formula & space group & case & measured & theory & remark & result \\
\hline
indium(II) sulfide & P$\bar{6}$m2 & - & InS (β, orthorhombic): smallest direct gap 2.58 eV & GW (G₀W₀@PBE) & - & theoretical minimum vertical band gap 1.390 eV \\
Ba2 La1 O6 Ta1 & Pmm2 & at 2 gigapascals & - & mBJ & doubtful & hole effective mass m$_h$* harmonically averaged over directions 3.056 m_0 \\
Mg1 O6 Zn5 & Cm & - & - & PBEsol & - & ΔH$_f$ -1.8 eV/atom \\
ordered Ba$_{0.5}$Sr$_{0.5}$ZrO$_3$ & Pmm2 & -1.2% axial strain in the [001] direction & - & LDA & doubtful: the cell's symmetry or starting geometry may have kept it from a lower structure & hole effective mass m$_h$* harmonically averaged over directions 1.208 m_0; strain energy E$_s$ 2.131 meV atom⁻¹; axial stress under uniaxial loading (tensile positive) -2.624 GPa \\
fcc platinum & - & - & volume 15.08 Å³/atom (diffraction) & PBE & - & cell volume per atom 16 Å3/atom \\
C1 O8 Si2 Sn1 & Imm2 & - & - & PBEsol & - & ΔH$_f$ -1.8 eV/atom \\
F8 Nb1 Sb1 & C2/m & - & - & PBE & - & mean density of states in a window of roughly ±0.2 eV centred on E$_F$ 0.259 states/eV per atom \\
Na2Mn2AsP & P4mm & - & - & PBE & not the ground state & theoretical band-gap energy 0.0 eV \\
ordered CdSe$_{0.5}$Te$_{0.5}$ & P3m1 & (0001)-plane biaxial strain: +2.25% & - & LAK & - & lowest optical phonon frequency at Γ (imaginary shown as negative) 24.07 cm^-1 \\
caesium lead iodide & Pm$\bar{3}$m & keeping the CsPbBr$_3$ lattice & - & vdW-DF-cx & - & hole effective mass m$_h$* harmonically averaged over directions 0.039 m_0 \\
CaIr2 & Fd-3m & on the lattice of SrIr2 & - & r2SCAN & - & mean density of states in a window of roughly ±0.2 eV centred on E$_F$ 0.976 states/eV per atom \\
ordered Hf$_{0.25}$Zr$_{0.25}$Ti$_{0.5}$O$_2$ & P$\bar{4}$m2 & (110)-plane biaxial strain: -2.4% & - & PBEsol & - & lowest optical phonon frequency at Γ (imaginary shown as negative) -131.9 cm^-1; relative permittivity ε$_r$ (electronic contribution, averaged over directions) 5.532; orientationally averaged refractive index in the long-wavelength limit 2.352 \\
ordered Mg$_{0.5}$Zn$_{0.5}$O & P3m1 & - & - & r2SCAN & - & ΔH$_f$ -2.2 eV/atom \\
tetragonal strontium zirconium oxide & - & - & SrZrO3 (Pnma): volume 13.79 Å³/atom (diffraction) & PBEsol & - & cell volume per atom 14 Å3/atom \\
CoAu2InSn & P3m1 & - & - & SevenNet-l3i5 (machine-learned potential) & - & cell volume per atom 21 Å3/atom \\
Co1 Fe2 Ni1 & Cm & - & - & LDA & - & mean density of states in a window of roughly ±0.2 eV centred on E$_F$ 0.997 states/eV per atom; ⟨v$_F$⟩ 2.433 10⁵ m/s; spin polarization near the Fermi level -56.37 %; max. atomic spin moment m$_s$ 2.536 μ_B \\